Computed values

- w-BN [P6$_{3}$mc]: GW (G₀W₀@PBE) computed band gap 6.72 eV; vs lab value: BN (hexagonal, P63/mmc): band gap = 6.4 eV (approximate)
- omega-phase Ti: PBEsol lattice parameter a 4.515 Å, cell length c 2.800 Å, theoretical density 4.825 g cm⁻³, avg. NN distance r$_{NN}$ 2.671 Å; vs lab value: a = 4.598 Å; Ti (P63/mmc): density = 4.5 g/cm³ (298 K)
- wurtzite OZn [P6$_{3}$mc]: PBE conduction-band effective mass 0.13 mₑ; vs lab value: electron mass = 0.28 m_e (hexagonal (C6v), single crystal)
- antifluorite Be$_{2}$C, at 10 GPa: PBE computed band gap 1.20 eV
- BiCaNSr$_{2}$ [P4/mmm]: PBEsol theoretical density 5.563 g cm⁻³, avg. NN distance r$_{NN}$ 2.723 Å, mean bond length at the Ca site for 2-fold coordination 2.439 Å, mean bond length at the Sr site for 2-fold coordination 2.589 Å
- Al$_{2}$GaInP$_{4}$ [I-42m]: PBEsol (remark: without LO-TO splitting) highest-frequency Γ mode without LO–TO splitting 422 1/cm
- KO$_{2}$Sc [R-3m]: PBEsol volume per atom 13.5 Å3/atom
- AlHfN$_{4}$Zr$_{2}$ [I-4m2]: PBEsol elastic stiffness constant C$_{33}$ 578.3 GPa, elastic stiffness constant C$_{44}$ 146.7 GPa, Poisson's ratio (Voigt–Reuss–Hill average) 0.230, aggregate compressional wave velocity V$_{P}$ 7.692 km/s, speed of sound (shear waves, polycrystal) 4.555 km/s, Debye temperature derived from elastic moduli 674.4 K
- B$_{2}$CNi$_{2}$Y [I4/mmm], biaxially strained by -1% in the (001) plane: MACE-MPA-0 (machine-learned potential) strain energy 2.151 meV per atom, avg. in-plane stress (+ = tension) -3.245 GPa
- HfRh$_{3}$ [Pm-3m]: PBE+SOC average DOS within approximately ±0.2 eV of the Fermi level 0.858 states/eV per atom, average v$_{F}$ 4.335 10⁵ m/s
- CN$_{2}$Nb$_{3}$ [I4/mmm]: rev-vdW-DF2 E$_{form}$ -1.02 eV/atom
- rock-salt ClNa, at 8 GPa: PBEsol volume per atom 18.1 Å3/atom; vs lab value: ClNa (Fm-3m) at ambient pressure: volume = 22.42 Å³/atom (295 K, diffraction)
- Ge$_{4}$MoNb [P4/mmm]: PBEsol (remark: without LO-TO splitting) highest-frequency Γ mode without LO–TO splitting 252 1/cm
- cristobalite-type BO$_{4}$P [I-4]: PBE0@PBE computed smallest direct gap 10.43 eV
- 3R-CaSi2 [R-3m], +2.4% uniaxial strain along [11-20]: PBE+D3(BJ) volume per atom 21.9 Å3/atom; vs lab value: unstrained CaSi2 (P-3m1): volume = 22.25 Å³/atom (diffraction)
- Cu2HgI4 [P-42m]: PBEsol volume per atom 32.1 Å3/atom; vs lab value: volume = 32.40 Å³/atom (diffraction)
- AgMo$_{3}$ [Pm-3m]: r2SCAN volume per atom 15.7 Å3/atom
- tetragonal BaO2 [I4/mmm], +3% shear strain between [110] and [001]: r2SCAN (remark: doubtful) minimum distance from Ba to its nearest neighbors 2.684 Å
- HfS$_{2}$ [P2$_{1}$/c]: PBEsol average S-site bond length (first coordination sphere) 2.576 Å
- rutile GeO$_{2}$, biaxially strained by +0.5% in the (001) plane: PBE0 computed smallest direct gap 4.281 eV; vs lab value: unstrained GeO2 (rutile, P42/mnm): band gap = 4.68 eV
- M'-type O$_{4}$TaY: HSE06@PBE computed smallest direct gap 6.377 eV; vs lab value: O4TaY (C2/c): band gap = 5.0 eV (transmittance)
- ordered Sc$_{0.5}$In$_{0.5}$N [I-42d]: PET-OMAD-S (machine-learned potential) (remark: without LO-TO splitting) highest-frequency Γ mode without LO–TO splitting 599 1/cm
- Al$_{3}$Pt$_{2}$ [P-3m1], biaxially strained by +3% in the (0001) plane: PBEsol phonon resistivity ρ$_{ph}$ perpendicular to c at T = 300 K 6.535 uOhm cm, e-ph resistivity at 300 K (I ∥ c) 10.71 uOhm cm, electron-phonon mass enhancement parameter λ 0.194, electron mean free path λ (300 K) 23.88 nm
- Heusler AlRu$_{2}$Ti: PBEsol theoretical density 8.416 g cm⁻³, avg. NN distance r$_{NN}$ 2.609 Å, lattice parameter a 6.024 Å, average distance from the Ti site to its 8 nearest neighbors 2.609 Å